First-principles data

r²SCAN run on Co3Pd (Imm2, No. 44) finished: density of states N(E) averaged over approximately EF ± 0.2 eV = 0.806 states/eV per atom, average electron speed at the Fermi level = 3.620 10⁵ m/s, spin polarisation near the Fermi level = -69.08 %, highest spin magnetic moment among all atomic sites = 1.923 Bohr magnetons
GGA-PBE run on Ca4SeS3O12 (Pm) (remark: doubtful) finished: harmonic average of the effective mass of holes over crystal directions = 2.829 mₑ
GGA-PBEsol run on Cr2TiS4 (C2/m, No. 12) finished: ΔEf = -0.97 eV/atom
GGA-PBE run on Ca2CrReO6 (Fm-3m, No. 225) (remark: doubtful) finished: calculated energy gap = 0.00 eV
PET-OMAD-S (machine-learned potential) run on monoclinic ZrO2 (P21/c, No. 14), (001) surface, 10.6 Å film (remark: doubtful: the cells may differ in a second way, such as a distortion that only some of them made, so their differences needn't come from the stated change) finished: surface energy σ = 1.49 J/m^2 [measured: ZrO2 (monoclinic, P21/c): mean surface energy = 2.9 J/m² (surface enthalpy, hydrated surface, averaged over facets, calorimetry on nanoparticles)]
LDA run on TaSe2 (P63/mmc, No. 194), two-dimensional (2D) nanosheet, 4 layers finished: work function φ = 5.69 eV [measured: TaSe2 (P63/mmc): work function = 5.5 eV (film, 4 layers, in-situ ultraviolet photoemission)]
r²SCAN run on TaNbCN (R3m), (11-20) surface, 9.5 Å film finished: work function φ = 3.77 eV
GGA-PBE run on ordered In0.625Al0.375N (P3m1, No. 156) finished: lattice constant a = 3.399 Å, c = 22.34 Å
LDA run on NbNiAl2 (I-4m2, No. 119), (100) surface, 3.8 Å film (remark: doubtful) finished: density of states N(E) averaged over approximately EF ± 0.2 eV = 0.648 states/eV per atom
MACE-MPA-0 (machine-learned potential) run on α-SnO (P4/nmm, No. 129), Al(Sn), under -0.75% of biaxial strain in the (001) plane, 1 in 16 (remark: doubtful: it includes the strain energy of another functional's geometry) finished: substitution energy = -1.46 eV
GGA-PBE run on ZnHfO3 (R3c, No. 161) finished: bulk modulus K = 164 GPa
r²SCAN+D3(BJ) run on NaCl-type LiI, (110) surface, 12.8 Å film finished: valence band maximum below the vacuum level = 6.22 eV [measured: LiI (Fm-3m): ionisation energy = 7.3 eV (photoemission threshold)]
GGA-PBEsol run on ordered Ca0.75Sr0.25 (Pm-3m, No. 221), (111) surface, 6.4 Å film finished: surface energy σ = 0.46 J/m^2
GGA-PBEsol run on V5B2Si (I4/mcm), Nb substituting for V (14-fold site), 5% Nb finished: density of states N(E) averaged over approximately EF ± 0.4 eV = 0.481 states/eV per atom
GGA-PBEsol run on Ca4InAuN2 (Amm2, No. 38) finished: calculated energy gap = 0.00 eV
rSCAN run on α-Ga finished: density of states N(E) averaged over approximately EF ± 0.2 eV = 0.196 states/eV per atom, average electron speed at the Fermi level = 8.376 10⁵ m/s
PBEsol+D3 run on Ga3AlP2As2 (Cm, No. 8), (010) surface, 8.0 Å film finished: electron affinity (EA) = 4.04 eV
GGA-PBE run on La2FeAlO6 (R-3, No. 148), (11-20) surface, 8.3 Å film (remark: not the ground state) finished: electron affinity (EA) = 4.49 eV
PBE+D3(BJ) run on Sn2S2SeTe (P3m1, No. 156), S(i)⁰, 24-atom cell finished: density of states N(E) averaged over approximately EF ± 0.4 eV = 0.303 states/eV per atom
GLLB-SC run on Zn2SnGeN4 (Pc, No. 7) finished: calculated energy gap = 1.51 eV
GGA-PBE run on RuRhAgAl (F-43m, No. 216) finished: density of states N(E) averaged over approximately EF ± 0.2 eV = 1.221 states/eV per atom, average electron speed at the Fermi level = 2.823 10⁵ m/s, isotropic shear modulus μ (Hill approximation) = 58.85 GPa, modulus of elasticity (Hill average) = 159.3 GPa, elastic modulus C11 = 217.6 GPa, elastic modulus C12 = 162.5 GPa
GGA-PBEsol run on fcc Ru, (111) surface, 19.8 Å film (remark: doubtful: it includes the strain energy of another functional's geometry) finished: surface energy σ = 2.75 J/m^2
SCAN run on Cd6Te5Se (P31m, No. 157), (10-10) surface, 13.9 Å film finished: valence band maximum below the vacuum level = 5.64 eV
r²SCAN run on HfZr2N3 (I4/mmm), (110) surface, 4.6 Å film finished: calculated energy gap = 0.00 eV
GGA-PBEsol run on Cu3TaSe2S2 (Cmm2, No. 35) finished: ΔEf = -0.56 eV/atom
GGA-PBEsol run on Sn4S5Te3, sheet finished: density of states N(E) averaged over approximately EF ± 0.4 eV = 0.200 states/eV per atom
PBE+D3(BJ) run on PtS2 (P-3m1, No. 164), two-dimensional (2D) nanosheet, 2 layers finished: energy of cleavage = 0.62 J/m^2
GGA-PBE run on NbSiC2 (R3m, No. 160) finished: lattice constant a = 3.207 Å, c = 16.70 Å, density = 4.857 g/cm^3, average distance from each atom to its closest neighbor = 1.966 Å, shortest interatomic distance = 1.927 Å
GGA-PBE run on ordered Zr0.5Ti0.5Li (Imma, No. 74) finished: ΔEf = 0.10 eV/atom
HSE06@PBE run on orthorhombic tridymite (SiO2) (C2221), (110) surface, 4.4 Å film finished: calculated minimum direct band gap = 7.366 eV [measured: bulk SiO2 (P42/mnm): optical gap = 8.75 eV (single crystal, 290 K, optical absorption threshold)]
PBE+D3 run on GaAl3As4 (R3m), (11-20) surface, 10.0 Å film (remark: doubtful: it includes the strain energy of another functional's geometry) finished: surface energy σ = 0.92 J/m^2
HSE06 run on GaAlN2 (R3m), (11-20) surface, 7.8 Å film finished: calculated minimum direct band gap = 3.145 eV